Computed values

Pt5SnSi (P4/mmm, tetragonal); LDA; average volume per atom 15.5 Å3/atom
ordered W0.5Mo0.5Si0.5Ge1.5 (Cm, monoclinic); r²SCAN; average volume per atom 14.6 Å3/atom
ordered Zr0.5Ti0.5SeS (P2/m, monoclinic); r2SCAN+rVV10; average volume per atom 22.5 Å3/atom
CuIn3P2S2 (P-4m2, tetragonal); PET-OMat-S (machine-learned potential); average volume per atom 24.0 Å3/atom
CaCu4In (F-43m, cubic), uniaxially strained by -0.75% along [001]; HSE03; average volume per atom 16.1 Å3/atom
K3SH (Pm-3m, cubic); SCAN+rVV10; average volume per atom 24.8 Å3/atom
Ag2InBS4 (I-4, tetragonal), (001) in-plane biaxial strain of +2%; r²SCAN; average volume per atom 20.4 Å3/atom
TaAl4 (I4/m, tetragonal); MACE-MPA-0 (machine-learned potential); average volume per atom 15.5 Å3/atom
Zr6BSi2 (P-62m, hexagonal); MACE-MPA-0 (machine-learned potential); average volume per atom 18.4 Å3/atom
Ba3OS2 (P-3m1, trigonal), uniaxially strained by +0.8% along [1-100]; HSE06; average volume per atom 28.6 Å3/atom
Sc2SbSe (P4/mmm, tetragonal); LDA; average volume per atom 21.8 Å3/atom
ordered Si0.5Sn0.5 (Cm, monoclinic), at 3 GPa; PET-OMat-S (machine-learned potential); average volume per atom 26.2 Å3/atom
ordered Si0.5Ge0.1Sn0.4 (I-4m2, tetragonal), at 4 GPa; LDA; average volume per atom 23.5 Å3/atom
HfOsCoGa (F-43m, cubic); HSE06; average volume per atom 14.5 Å3/atom
tungsten (W) (P6/mmm, hexagonal); GGA-PBEsol; average volume per atom 16.1 Å3/atom [expt.: W (Im-3m): volume 15.85 Å³/atom (298 K, diffraction)]
RbLi2OCl (P4/mmm, tetragonal); HSE06; average volume per atom 20.1 Å3/atom
ordered Hg0.8Mg0.2Se0.4Te0.6 (Imm2, orthorhombic); GGA-PBEsol; average volume per atom 31.7 Å3/atom
MgAl3O (Pm-3m, cubic); MACE-MPA-0 (machine-learned potential); average volume per atom 14.9 Å3/atom
Rb3NaAuICl2 (Pm); MACE-MPA-0+D3(BJ) (machine-learned potential); average volume per atom 36.2 Å3/atom
Zr3In2Ga (P4/mmm); r2SCAN+SOC; average volume per atom 20.8 Å3/atom
MgZnCdS3 (P1); HSE06; average volume per atom 22.6 Å3/atom
ordered Cs0.25Rb0.25Li0.5Br0.5Cl0.5 (Amm2, orthorhombic); HSE06; average volume per atom 31.4 Å3/atom
Sr9P5N (Cm, monoclinic); PBE0; average volume per atom 30.6 Å3/atom
Ti2NbRhAl4 (Pmmm, orthorhombic); GGA-PBEsol; average volume per atom 15.3 Å3/atom
Nb5C2N3 (P-6m2, hexagonal); GGA-PBEsol; average volume per atom 10.9 Å3/atom
MoRu (Pmmn, orthorhombic); r2SCAN+rVV10; average volume per atom 14.6 Å3/atom
MgZn2O3 (Cmc21); r²SCAN; average volume per atom 11.8 Å3/atom
Sr2Au (Pnnm, orthorhombic), (010) in-plane biaxial strain of +1.2%; GGA-PBEsol; average volume per atom 40.2 Å3/atom
Sc2CdIn (Fm-3m, cubic); SevenNet-0 (machine-learned potential); average volume per atom 22.6 Å3/atom
Ir7Rh (Fm-3m, cubic); GGA-PBEsol; average volume per atom 14.0 Å3/atom
Li2SnGeSe4 (Cm); SevenNet-l3i5 (machine-learned potential); average volume per atom 26.0 Å3/atom
CoCuAl (P4/nmm, tetragonal); SevenNet-0 (machine-learned potential); average volume per atom 12.2 Å3/atom